DFT results

Q: What does MACE-MPA-0+D3(BJ) (machine-learned potential) give for orthorhombic Sb2Se3 (antimony selenide) in #62 (+3% uniaxial strain along [010], other dimensions held)?
A: The E_strained − E_unstrained is 4.035 meV per atom and the applied uniaxial stress (σ > 0 for tension) is 1.542 GPa.

Task: estimate the GFN1-xTB (tight binding) result for SnSi5Ge6 in Pm (+0.8% uniaxial strain along [100]) (remark: doubtful: the gap is so narrow that the bands may be inverted).
Answer: electron band mass 0.33 m0

Task: estimate the DFT-PBE result for monoclinic Pt3PdSi4 in #6.
Answer: density of states within about 0.2 eV of the Fermi energy 0.242 states/eV per atom

Task: estimate the PBEsol+D3(BJ) result for Al5NAs4 in R3m.
Answer: enthalpy of formation -0.38 eV atom⁻¹

Q: What does PBE+D3(BJ) give for CdSn5O6 in Cm?
A: The mean atomic volume is 17.4 Å^3/atom.

Task: estimate the DFT-PBE result for tetragonal Sr2PtTeO6 in #87 (-0.75% biaxial strain in the (100) plane).
Answer: unit cell dimension c 8.308 Å, ρ_calc 7.151 g cm⁻³, mean distance to the closest neighbouring atom 2.178 Å, shortest Pt nearest-neighbour distance 2.065 Å, d_max from Pt to its first coordination shell 2.074 Å and ε⊥ (normal to the (100) plane) 0.830 %

Q: What does PET-MAD-S 1.6 (machine-learned potential) give for TaSi5C2Ge4 in Pm?
A: The Hill-averaged shear modulus GH is 57.68 GPa and the VRH-averaged elastic modulus E is 145.4 GPa.

Q: What does DFT (LDA) give for tetragonal ordered Mg0.5Zn0.5Se in #123 (+4.5% shear strain between [110] and [001])?
A: The mean Fermi speed is 3.430 10⁵ m/s.

Task: estimate the PBE+D3(BJ) result for 2H-WSSe (+1.8% shear strain between [0001] and [11-20]) (remark: without LO-TO splitting).
Answer: top zone-centre optical mode 417 cm⁻¹
Experiment gives WSSe (Janus 2H-type monolayer, P3m1) a highest zone-centre phonon of 423 cm⁻¹ (monolayer, 10 K, Raman).

Task: estimate the DFT-PBE result for Pb6MgZnSe8 in P2/m.
Answer: enthalpy of formation -0.60 eV atom⁻¹

Q: What does DFT-PBE give for orthorhombic BaSiN2 in #64?
A: The mean atomic volume is 15.7 Å^3/atom.
Measurements on it find a volume of 15.09 Å³/atom (150 K, diffraction).

Task: estimate the DFT-PBEsol result for tetragonal CdCoO3 in #123 (at 4 GPa).
Answer: density of states within about 0.2 eV of the Fermi energy 0.608 states/eV per atom, spin polarization near the Fermi level -73.78 % and maximum local spin moment 1.650 μ_B